{"compound": "Li₄(BH₄)Cl₃", "space_group": "P31c", "method": "GGA-PBEsol", "formation enthalpy [eV per atom]": -1.10}
{"compound": "PbSn2GeS4", "space_group": "Pmc21", "method": "r²SCAN", "formation enthalpy [eV per atom]": -0.47}
{"compound": "Na₄Be₃P₃Br", "space_group": "P-6m2", "method": "r²SCAN+rVV10", "formation enthalpy [eV per atom]": -0.47}
{"compound": "BaSn₄SbSe₄", "space_group": "R-3m", "method": "GGA-PBE", "formation enthalpy [eV per atom]": -0.61}
{"compound": "Na-Au-In compound Na₂Au₆In₅", "space_group": "Pm-3", "method": "r²SCAN", "formation enthalpy [eV per atom]": -0.34}
{"compound": "1T-tantalum carbosulfide", "space_group": "P-3m1", "method": "r²SCAN+rVV10", "formation enthalpy [eV per atom]": -1.08}
{"compound": "Ac₂MgZrO₆ (actinium magnesium zirconium oxide)", "space_group": "P2₁/c", "method": "r²SCAN", "formation enthalpy [eV per atom]": -3.59}
{"compound": "cesium hexafluorohafnate", "space_group": "Amm2", "method": "r²SCAN", "formation enthalpy [eV per atom]": -3.64}
{"compound": "spinel magnesium orthogermanate", "method": "HSE", "formation enthalpy [eV per atom]": -2.42}
{"compound": "La₃GaN (lanthanum gallium nitride)", "space_group": "R-3c", "method": "r²SCAN", "formation enthalpy [eV per atom]": -0.96}
{"compound": "SrAlGeH", "space_group": "P3m1", "method": "r²SCAN+rVV10", "formation enthalpy [eV per atom]": -0.63}
{"compound": "KCaI₂Br", "space_group": "Cmcm", "method": "r²SCAN+rVV10", "formation enthalpy [eV per atom]": -1.94}
{"compound": "NbSeS₂", "space_group": "P-1", "method": "r²SCAN+rVV10", "formation enthalpy [eV per atom]": -0.84}
{"compound": "Ca-Ag compound CaAg₂", "space_group": "Fd-3m", "method": "r²SCAN", "formation enthalpy [eV per atom]": -0.25, "experimental value": "CaAg2 (Imma): formation enthalpy = -72 kJ/mol (by solution calorimetry)"}
{"compound": "Ca₂SnS₄ (calcium tin sulfide)", "space_group": "Cmmm", "method": "r²SCAN+rVV10", "formation enthalpy [eV per atom]": -1.61}
{"compound": "BiScBr₆ (bismuth scandium bromide)", "space_group": "R3", "method": "r²SCAN+rVV10", "formation enthalpy [eV per atom]": -1.38}
{"compound": "germanium tetrachloride", "space_group": "I-43m", "method": "r²SCAN+rVV10", "formation enthalpy [eV per atom]": -1.12}
{"compound": "chromium selenide bromide", "space_group": "I4₁md", "method": "r²SCAN+rVV10", "formation enthalpy [eV per atom]": -0.94}
{"compound": "TlRaLaBr₆ (thallium radium lanthanum bromide)", "space_group": "P-6", "method": "r²SCAN+rVV10", "formation enthalpy [eV per atom]": -2.08}
{"compound": "Li₄P (lithium phosphide)", "space_group": "P-6m2", "method": "r²SCAN", "formation enthalpy [eV per atom]": -0.51}
{"compound": "Ca-In-Sn compound CaIn₇Sn", "space_group": "P3m1", "method": "r²SCAN", "formation enthalpy [eV per atom]": -0.15}
{"compound": "CaBe2Ge2-type SrPt₂As₂", "method": "r²SCAN+rVV10", "formation enthalpy [eV per atom]": -0.83}
{"compound": "NaAgF₄ (sodium silver fluoride)", "space_group": "I4/mcm", "method": "r²SCAN", "formation enthalpy [eV per atom]": -1.89}
{"compound": "SrTa₂N₄ (strontium tantalum nitride)", "space_group": "Cmcm", "method": "r²SCAN", "formation enthalpy [eV per atom]": -1.31}
{"compound": "La₃MoO₆(BO₃)", "space_group": "P6₃", "method": "r²SCAN+rVV10", "formation enthalpy [eV per atom]": -3.30}
{"compound": "KHgSb (potassium mercury antimonide)", "space_group": "P-6m2", "method": "r²SCAN+rVV10", "formation enthalpy [eV per atom]": -0.42}
{"compound": "PdAgH₂ (palladium silver hydride)", "space_group": "R-3m", "system": "no spin", "method": "r²SCAN", "formation enthalpy [eV per atom]": 0.02}
{"compound": "MnGeAs2", "space_group": "I-42d", "method": "r²SCAN", "formation enthalpy [eV per atom]": -0.19}
{"compound": "cesium hexafluorozirconate", "space_group": "Fm-3m", "method": "r²SCAN", "formation enthalpy [eV per atom]": -3.66}
{"compound": "Hg₃Ge (mercury germanide)", "space_group": "R-3m", "method": "r²SCAN+rVV10", "formation enthalpy [eV per atom]": 0.13}
{"compound": "cubic perovskite lead metagermanate", "method": "r²SCAN", "formation enthalpy [eV per atom]": -1.44}
{"compound": "ZnBr2", "space_group": "R-3m", "method": "r²SCAN+D4", "formation enthalpy [eV per atom]": -0.97, "experimental value": "ZnBr2 (I41/acd): formation enthalpy = -75.93 kcal/mol"}